Simulation summary

r2SCAN predicts that Ti2Pt3Al8 in P4/mmm has a formation energy from the elements of -0.79 eV atom⁻¹.
PBEsol predicts that the InAs model has a formation energy with respect to the binary compounds of 0.0 meV per atom.
r2SCAN+rVV10 predicts that orthorhombic Pt<sub>2</sub>ThK in Pmmn has a theoretical bandgap of 0.00 eV.
LDA gives thallium in copper at −0.5 GPa and 400 °C (remark: positive pressure is hydrostatic tension) a solute relaxation volume (ΔV<sub>rel</sub>) of 11.8 Å³, a jump attempt frequency of 2.20 THz, a Q (impurity diffusion) of 1.76 eV and a common logarithm of the diffusion constant of the solute in cm²/sec of -15.20.
HSE06 gives orthorhombic SrO<sub>2</sub> in Immm a theoretical bandgap of 4.21 eV.
r2SCAN gives RbTa(BO3)2 in R-3 an atomic volume of 13.2 Å³/atom.
In the lab, MoNa2O4 (Fd-3m) shows a volume of 13.50 Å³/atom (298 K, diffraction). PBEsol gives orthorhombic MoNa<sub>2</sub>O<sub>4</sub> in Cmcm an atomic volume of 15.0 Å³/atom.
r2SCAN, against HSE06's band edges gives N replacing O in Rh2O3(II)-type In<sub>2</sub>O<sub>3</sub> a deepest defect level measured from the nearest band edge of 1.15 eV, a depth of the donor charge transition level from the CBM of 1.15 eV and an acceptor ionization energy of the dopant of 2.12 eV.